compound	symmetry	system	functional	remark	calculated bandgap [eV]	observed
Pd3Ta(001) slab	Pmmn	9.7 Å film	HSE06	-	0.00	-
CdSiPAs(010) slab	Cc	12.2 Å film	HISS	-	1.83	-
BiIn5(10-10) slab	R32	9.9 Å film	LDA	-	0.00	-
CuPd4	I4/mmm	-	r²SCAN+D3(BJ)	-	0.00	-
CuV2Ti2	Fmmm	-	HSE06	-	0.00	-
Hf4C3N	-	(110)-oriented film, about 11 Å thick ({100} on the underlying cubic axes), with Ge for the outermost C	EV93	-	0.00	-
ZnAgCuBr4	P222	-	HSE06	-	2.81	-
Hf5Te4(101) slab	I4/m	14.1 Å film	r2SCAN	-	0.00	-
GaZn8Ag2(100) slab	C2/m	13.4 Å film	r²SCAN+D3(BJ)-ATM	-	0.00	-
Ni2PtFe	I4/mmm	-	HSE06	-	0.00	-
Zr3C2(11-20) slab	R-3m	9.9 Å film	HSE06	-	0.00	-
Bi3In3Se8	R-3m	-	PBEsol	-	0.00	-
InCuAu(001) slab	I4/mmm	20.4 Å film	r2SCAN	-	0.00	-
Fe2Ir3Zn	P4/mmm	(101) surface, 7.8 Å film	HSE06	-	0.00	-
Ca2SrN2	P-3m1	-	r2SCAN	-	2.12	-
mercury sulfide (HgS)	Pmmn	-	r2SCAN	-	0.31	HgS (P3221): band gap 2.0 eV
SnTiS4(001) slab	P21/c	6.1 Å film	HISS	doubtful: the cells may differ in a second way, such as a distortion that only some of them made, so their differences needn't come from the stated change	2.16	-
TaPt2	Pnma	(001) surface, 8.5 Å film	r2SCAN	-	0.00	-
ScInTiZnN	Pmmm	-	r2SCAN	-	0.00	-
Bi2SnIn2Ca	Pmc21	-	HISS	-	0.00	-
MoTa(110) slab	P4mm	4.5 Å film	PBEsol	-	0.00	-
Ga6YCa2	-	(10-10)-oriented film, about 13 Å thick ({11-20} on the underlying hexagonal axes), with Sc for the outermost Ca	HSE06	-	0.00	-
V3B4	Immm	(010) surface, 6.0 Å film	HSE06	-	0.00	-
Hf4Ni3Cu	Pm	-	HSE06	-	0.00	-
AgDyTe2(001) slab	P-421m	4.7 Å film	HSE06	doubtful	2.62	-
Nb8Ta	-	(100)-oriented film, about 10 Å thick	r2SCAN	-	0.00	-
CdK2GeSe4(100) slab	I-4	11.3 Å film	HSE06	-	2.52	-
Ag2Au5Pd2(001) slab	C2/m	8.1 Å film	HISS	-	0.00	-
V3S4	C2/m	(010) surface, 6.4 Å film	HSE06	not the ground state; doubtful: the cells may differ in a second way, such as a distortion that only some of them made, so their differences needn't come from the stated change	1.04	-
MoV4(0001) slab	R-3m	8.7 Å film	HSE12s	-	0.00	-
ZnTl2SiTe4(100) slab	I-42m	16.7 Å film	HSE06	-	1.17	-
CuBiS2	R-3m	(11-20) surface, 6.3 Å film	HLE16	-	1.01	bulk CuBiS2 (Pnma): band gap 1.65 eV